DFT (PBEsol) predicts that the (10-10) surface of Sc2SiTe (R-3m) (film thickness 4.5 Å) has a calculated band gap Eg of 0.00 eV.
PBEsol+D3(BJ) gives the (10-10) surface of SrTe (P63/mmc) (film thickness 8.0 Å) an electron affinity of 3.04 eV. Measurements on SrTe (Fm-3m) find an electron affinity of 2.4 eV (temperature dependence of conductivity and thermionic emission).
PET-MAD-S 1.6 (machine-learned potential) gives LiSi2As3 (Imm2) a bulk modulus B of 52 GPa.
DFT (PBEsol) gives a neutral O vacancy (site 1 of 3) in SrSm2Al2O7 (I4/mmm) (48-atom cell, from the pure elements) a formation energy E_f of 3.12 eV.
OFR2 gives Rh3Sn4 (R-3m) a DOS within ~0.4 eV of EF of 0.463 states/eV per atom.
DFT (PBEsol) predicts that Si-site Ge in Pd4Si (Fdd2) (12.5% Ge doping) (remark: doubtful: the cells may differ in a second way, such as a distortion that only some of them made, so their differences needn't come from the stated change) has a DOS within ~0.4 eV of EF of 0.483 states/eV per atom.
PET-OMat-S (machine-learned potential) gives a neutral Al vacancy in FeCoAl2 (P4/mmm) (biaxially strained by +2.25% in the (001) plane, supercell of 32 atoms, pure-element chemical potentials) a formation energy E_f of 3.20 eV.
HSEsol predicts that the (11-20) surface of ordered Ba0.75Ca0.25 (P-6m2) (film thickness 6.3 Å) has a calculated band gap Eg of 0.00 eV.
HSE06 hybrid DFT predicts that Zn-site Au in RbLiZnO2 (C2/m) (1 out of 6) has a substitutional energy of 4.18 eV.
mBEEF gives the (100) surface of MnIr2Co (I-4m2) (film thickness 7.3 Å) a total magnetic moment per atom of 1.39 μ_B/atom.
r2SCAN meta-GGA gives Sc3MnS4 (Pm-3m) a calculated band gap Eg of 0.00 eV.
r2SCAN meta-GGA gives AcZnAsO (P4/nmm) a volume per atom of 20.4 Å³/atom.
r2SCAN meta-GGA gives a neutral As vacancy (site 2 of 2) in In4PAs3 (R-3m) (32-atom cell, from the pure elements) a formation energy E_f of 0.16 eV.
DFT (PBEsol) predicts that Mn-site Cd in Cu3Au-type Mn3Ge (1 out of 24) has a DOS within ~0.4 eV of EF of 1.092 states/eV per atom, a spin polarisation of the electronic states near the Fermi level of 35.53 %, a total spin magnetic moment of the cell of 41.67 Bohr magnetons and a maximum local spin moment of 2.060 Bohr magnetons.
SOGGA gives Hf2AlN (R-3m) (remark: doubtful: it includes the strain energy of another functional's geometry) a heat of formation of -1.15 eV per atom.
r2SCAN meta-GGA gives a neutral C vacancy in Zr2AuC (P21/m) (vs. pure elements, 32 atoms/cell) a formation energy E_f of 2.56 eV.
r2SCAN+SOC predicts that neutral Sc on the Pt site in Sc4IrPt2Zn (R-3m) (supercell of 32 atoms) has a DOS within ~0.4 eV of EF of 0.590 states/eV per atom.
r2SCAN-L gives a neutral Zr vacancy (next to 6 Al, 7 Au and 1 Ni) in Zr2NiAu3Al2 (P3m1) (supercell of 32 atoms) a DOS within ~0.4 eV of EF of 0.487 states/eV per atom.
HISS predicts that a two-dimensional (2D) nanosheet of YBr3 (R-3) (4-layer) has an E_vac − E_VBM of 8.68 eV.
GAM gives Cu-site Mo in chalcopyrite CuBS2 (1 out of 10) a total spin magnetic moment of the cell of 0.999 Bohr magnetons and a maximum local spin moment of 0.581 Bohr magnetons.
r2SCAN meta-GGA predicts that the (11-20) surface of AgIn3 (P-6m2) (film thickness 4.8 Å) has a DOS within ~0.2 eV of EF of 0.464 states/eV per atom.
r2SCAN meta-GGA gives Fr2RbLuF6 (Fm-3m) a calculated band gap Eg of 5.66 eV.
optB88-vdW gives a neutral Rh vacancy (5-fold site) in Rh5Ge7 (I4mm) (36-atom cell) (remark: doubtful: the average over energy may be far from the value at the Fermi level itself, and can even change the other way) a DOS within ~0.4 eV of EF of 0.451 states/eV per atom.
WC predicts that the (101) surface of SrCa2Au3 (P4/mmm) (film thickness 6.9 Å) has a vacuum work function of 2.41 eV.
HSEsol gives Zn-site Mg (site 2 of 2) in CdHgZn2Te4 (R3m) (1 out of 8) a calculated widest gap in the density of states around EF of 1.121 eV and a calculated E_gap (HOMO-LUMO) of 1.121 eV.
r2SCAN meta-GGA gives InGa3P2As2 (Pmm2) a lattice parameter a of 4.006 Å, a b-axis length of 8.007 Å and a unit-cell parameter c of 11.36 Å.
DFT (PBEsol) gives Fe-site Ni (14-fold site) in ZrFe3Ge2 (P63/mmc) (1 out of 18) a DOS within ~0.4 eV of EF of 0.668 states/eV per atom, a spin polarisation of the electronic states near the Fermi level of -11.28 %, a total spin magnetic moment of the cell of 22.31 Bohr magnetons and a maximum local spin moment of 2.564 Bohr magnetons.
r2SCAN meta-GGA predicts that Ti substituting for Bi in BaCuBiTe3 (P-1) (1 in 6) has a total spin magnetic moment of the cell of 1 Bohr magnetons and a maximum local spin moment of 1.006 Bohr magnetons.
v2-sregTM gives Y-site Hf in CrB-type YSi (1 out of 16) a DOS within ~0.4 eV of EF of 0.514 states/eV per atom.
DD-RSH-CAM predicts that a neutral Si vacancy in HfGeSi2O8 (Immm) (supercell of 48 atoms) has a calculated E_gap (HOMO-LUMO) of 1.897 eV and a maximum local spin moment of 0.755 Bohr magnetons.
mBEEF gives the (10-10) surface of Hf6PdGa2 (P-62m) (20.2 Å film) (remark: doubtful: it includes the strain energy of another functional's geometry) a surface energy σ of 2.05 J m-2.
r2SCAN+D3(BJ) predicts that a two-dimensional (2D) nanosheet of TiHfTaSe6 (Cm) (1 monolayer) has a vacuum work function of 5.09 eV.